Calculated properties

Ta3Pd (space group Cmcm) by LDA → calculated bandgap 0.0 eV
Pb4ZnS5 (space group I4) by r2SCAN → ΔH_f -0.6 eV atom⁻¹
AgAu4PdSn2 (space group Pmm2) by PBEsol → average volume per atom 18 A^3/atom
C10H8Cl2CuI2N2 (space group P-1), +1.5% uniaxial strain along [100], other dimensions held by rVV10 (remark: doubtful) → m_e* 3.53 mₑ
W4IrPt3 (space group Fmm2), -0.8% uniaxial strain along [010] by BEEF-vdW → calculated bandgap 0.0 eV
α-niobium dioxide by vdW-DF3-opt1 → average volume per atom 12 A^3/atom [observed: volume = 11.59 Å³/atom (diffraction)]
Ba2Au2Zn (space group C2/m), +0.8% biaxial strain in the (001) plane by HSE03 → near-Fermi-level density of states (DOS, window half-width ≈ 0.2 eV) 0.610 states/eV per atom
Eu4Sb2O (space group I4/mmm), +2.4% biaxial strain in the (001) plane by r2SCAN (remark: doubtful: the average over energy may be far from the value at the Fermi level itself, and can even change the other way) → near-Fermi-level density of states (DOS, window half-width ≈ 0.2 eV) 0.364 states/eV per atom
In4Se5S3 (space group Cm), Cm order with 40% unlike pairs by DD-RSH-CAM → calculated minimum direct band gap 1.212 eV
Al2B2PAs3 (space group Cm) by PET-OMat-S (machine-learned potential) → Θ_D (elastic) 481.1 K
LiBi4Sb3O14 (space group C2/c) by WC (remark: doubtful: it includes the strain energy of another functional's geometry) → ΔH_f -1.4 eV atom⁻¹
V2W2S7Te (space group P3m1) by r2SCAN+D3(BJ) → crystallographic density D_x 6.140 g cm⁻³, mean nearest-neighbour (NN) spacing 2.405 Å, a-axis length 3.211 Å, cell parameter along the c axis 24.88 Å, average first-shell bond length around the V site 2.345 Å
Ti4CdSiC2 (space group P-6m2) by PBEsol → near-Fermi-level density of states (DOS, window half-width ≈ 0.2 eV) 0.451 states/eV per atom
KHBr2 (space group I4/mcm) by PBE0 → calculated bandgap 6.2 eV
ScNb2O6 (space group P21), -1% uniaxial strain along [100] by r2SCAN → maximum first-shell Nb–neighbour separation r_max 2.088 Å, average Poisson strain 0.398 %
SrOsF6 (space group R-3m) by r2SCANh → max. atomic spin moment m_s 1.223 μ_B
C7H7ClO4 (space group P-1), +3% biaxial strain in the (010) plane by rVV10 → average volume per atom 10 A^3/atom [observed: unstrained C7H7ClO4 (P-1): volume = 10.36 Å³/atom (120 K, diffraction)]
Ta5Mn4Ni (space group P4/mmm), +1% biaxial strain in the (001) plane by HSE06 → near-Fermi-level density of states (DOS, window half-width ≈ 0.2 eV) 0.366 states/eV per atom, total energy per atom referenced to zero strain 3.986 meV atom⁻¹, mean biaxial stress (tension positive) 4.419 GPa
Ga2S3 (space group R-3c) by PET-OMAD-S (machine-learned potential) → average volume per atom 18 A^3/atom [observed: Ga2S3 (Cc): volume = 21.34 Å³/atom (294 K, diffraction)]
Hf4Pt3Pd (space group Pm) by PBEsol → lowest zone-centre optic mode frequency (negative when imaginary) 67.80 cm⁻¹
BaIn (space group I4/mmm) by PBEsol → ΔH_f -0.5 eV atom⁻¹
Ba3SrFe2Se9 (space group P3m1), at 3 GPa by SOGGA (remark: not the ground state) → near-Fermi-level density of states (DOS, window half-width ≈ 0.4 eV) 0.742 states/eV per atom, max. atomic spin moment m_s 2.814 μ_B
Nb2Rh2InSb (space group I-42d) by HSE06 → a-axis length 6.129 Å, cell parameter along the c axis 12.28 Å, crystallographic density D_x 9.043 g cm⁻³, mean nearest-neighbour (NN) spacing 2.640 Å
MgPb2S2Se (space group I4mm) by PBEsol → m_e* 0.17 mₑ